Calculated properties

Compound; Space group; System; Method; Theoretical minimum direct energy gap [eV]; expt.
monoclinic HfO2; -; -2% strain applied along the [010] axis; PBE; 4.253; unstrained HfO2 (monoclinic, P21/c): smallest direct gap 5.61 eV (powder, 300 K, diffuse reflectance)
rhombohedral ordered ScIn0.5Ga0.5O3; R3, rhombohedral; under biaxial strain of +1% in the (0001) plane; LDA; 3.249; -
trigonal ordered Hg0.25Cd0.75S0.5Se0.5; P3m1, trigonal; under biaxial strain of +2% in the (0001) plane; WC; 0.178; -
CsKGe2Cl6; P4/mmm; -; HSE06@PBE; 1.152; -
tetragonal Ca2PbHfO6; I4/m, tetragonal; -; PBE; 2.363; -
PbZn5S3Se3; P3m1; -; HSE06; 2.103; -
cubic SnC7; P-43m, cubic; -; PBEsol; 1.365; -
příbramite (CuSbSe2); Pnma, orthorhombic; under biaxial strain of +2.4% in the (010) plane; PBEsol0; 1.850; -
orthorhombic ZnGeN2; Pna21; +2.4% biaxial strain in the (001) plane; HSE06@PBE; 2.721; unstrained ZnGeN2 (Pna21): band gap 3.2 eV
orthorhombic HfWO5; Pmn2_1, orthorhombic; under biaxial strain of -1% in the (010) plane; RPBE; 0.918; -
hexagonal YAlO3; -; -; HSE06@PBE; 5.746; -
trigonal In3GaAl2N6; P3m1, trigonal; -; revTPSS; 0.170; -